Compound	Space group	Case	Functional	Remark	ω<sub>max</sub>(Γ) [cm-1]	experiment
Cd<sub>2</sub>SnGeP<sub>4</sub>	I-4, No. 82	-	HSE06	without LO-TO splitting	375	-
CaRuIrSi<sub>2</sub>	I-4m2, No. 119	-	PBEsol	without LO-TO splitting	409	-
Ba2FeH6	Fm-3m	-	PBEsol	without LO-TO splitting	1621	-
ZrSnNi4	F-43m	at 2.5 GPa	PBEsol	without LO-TO splitting	366	-
TaNbMoPd	F-43m, No. 216	-	MACE-MPA-0 (machine-learned potential)	without LO-TO splitting	181	-
γ-magnesium orthogermanate	-	uniaxially strained by +1.5% along [001]	BLYP	without LO-TO splitting	695	unstrained Mg2GeO4 (Fd-3m): highest zone-centre phonon = 777 cm⁻¹ (powder, Raman)
Cd<sub>4</sub>Zn<sub>2</sub>Se<sub>2</sub>Te<sub>3</sub>S	P1, No. 1	(100) plane strained biaxially by +2%	r²SCAN	without LO-TO splitting	265	-
Ca<sub>4</sub>Pt	Pm-3m, No. 221	same cell size and shape as Ca<sub>4</sub>Ni	r²SCAN	without LO-TO splitting	235	-
Au<sub>2</sub>CrO<sub>2</sub>	P-3m1, No. 164	(0001) plane strained biaxially by +0.5%	r²SCAN	without LO-TO splitting	574	-
LuAgSSe	R-3m, No. 166	-	r²SCAN	without LO-TO splitting	296	-
rhombohedral Ba2LaRuO6	#148	uniaxial strain ε = +2% along [11-20]	PET-OMat-S (machine-learned potential)	not the ground state; without LO-TO splitting	696	-
Hf<sub>2</sub>PtSe<sub>3</sub>STe<sub>2</sub>	Cm, No. 8	-	rVV10	without LO-TO splitting	340	-